Simulation summary

Q: What does an estimate of Eu²⁺'s light (r²SCAN+U ΔSCF and a learned potential's force constants) give for CaBeF4 (space group I41/a)?
A: The predicted Stokes shift ΔS for Eu²⁺ is 0.11 eV and the estimated Eu(II) PL linewidth at T = 300 K is 138 meV.

Task: estimate the an estimate of Eu²⁺'s light (r²SCAN+U ΔSCF and a learned potential's force constants) result for double perovskite barium indium tantalate.
Answer: predicted Stokes shift ΔS for Eu²⁺ 0.17 eV and estimated Eu(II) PL linewidth at T = 300 K 173 meV

Task: estimate the an estimate of Eu²⁺'s light (r²SCAN+U ΔSCF and a learned potential's force constants) result for Ba₃F₁₀Sr₂ (space group R3̄m, rhombohedral) (site: Ba).
Answer: predicted Stokes shift ΔS for Eu²⁺ 0.27 eV and estimated Eu(II) PL linewidth at T = 300 K 210 meV